[SevenNet-0 (machine-learned potential)] SnGeCO (space group R3m, no. 160): formation energy per atom = 0.01 eV/atom
[PET-OMat-S (machine-learned potential)] La2PdCoSi4 (space group Amm2): formation energy per atom = -0.70 eV/atom
[PET-MAD-S 1.6 (machine-learned potential)] Pb2In (space group I4/mmm, no. 139): formation energy per atom = 0.03 eV/atom
[SevenNet-l3i5 (machine-learned potential)] Ca2ZnGe (space group Fmmm, no. 69): formation energy per atom = -0.45 eV/atom
[SevenNet-0+D3(BJ) (machine-learned potential)] Sr2ZrSnO6 (space group C2/m, no. 12): formation energy per atom = -2.89 eV/atom
[GGA-PBEsol] NbWSe4 (space group Cmmm, no. 65): formation energy per atom = -0.38 eV/atom
[SevenNet-0 (machine-learned potential)] RuCo2Ni2Si10 (space group R-3m, no. 166): formation energy per atom = -0.43 eV/atom
[GGA-PBE] MgGe2ZnO4 (space group P3m1, no. 156): formation energy per atom = -1.37 eV/atom
[GGA-PBE] PbSi5Ge6 (space group P-4m2, no. 115) (remark: doubtful: it includes the strain energy of another functional's geometry): formation energy per atom = 0.13 eV/atom
[GGA-PBEsol] Ag2In (space group P63/mmc, no. 194): formation energy per atom = -0.03 eV/atom
[PET-MAD-S 1.6 (machine-learned potential)] gamma-InSe (space group R3m) (remark: doubtful: it includes the strain energy of another functional's geometry): formation energy per atom = -0.68 eV/atom; vs lab value: formation enthalpy = -118 kJ/mol (at 298 K)
[revPBE] SnBi2S2Te2 (space group I-4m2, no. 119) (remark: doubtful: it includes the strain energy of another functional's geometry): formation energy per atom = -0.10 eV/atom